Simulation summary

* yttrium indium sulfide Y₄InS₃ (I4/mmm, #139): PET-MAD-S 1.6 (machine-learned potential) mean atomic volume 23.7 Å³/atom
* AlIn5P2As3Sb (Pm): PET-OMAD-S (machine-learned potential) mean atomic volume 27.2 Å³/atom
* niobium molybdenum cobalt silicide NbMoCo₂Si₂ (Pmn2₁, #31): PET-OMat-S (machine-learned potential) mean atomic volume 13.0 Å³/atom
* SrZn2As2 (I4/mmm): PET-OMAD-S (machine-learned potential) mean atomic volume 21.0 Å³/atom
* vanadium oxide V₂O₃ (R-3, #148): r2SCAN (remark: doubtful: it relaxed to a cell whose proportions differ from the given one's by over 8%) mean atomic volume 10.5 Å³/atom [experiment: V2O3 (R-3c): volume 9.91 Å³/atom (diffraction)]
* CoIn₆ intermetallic (P4/mmm, #123): r2SCAN mean atomic volume 23.0 Å³/atom
* calcium gallium nitride Ca₄Ga₂N (I4₁/amd, #141): r2SCAN mean atomic volume 22.9 Å³/atom
* ruthenium telluride Ru₂Te₃ (R-3, #148): HISS mean atomic volume 22.5 Å³/atom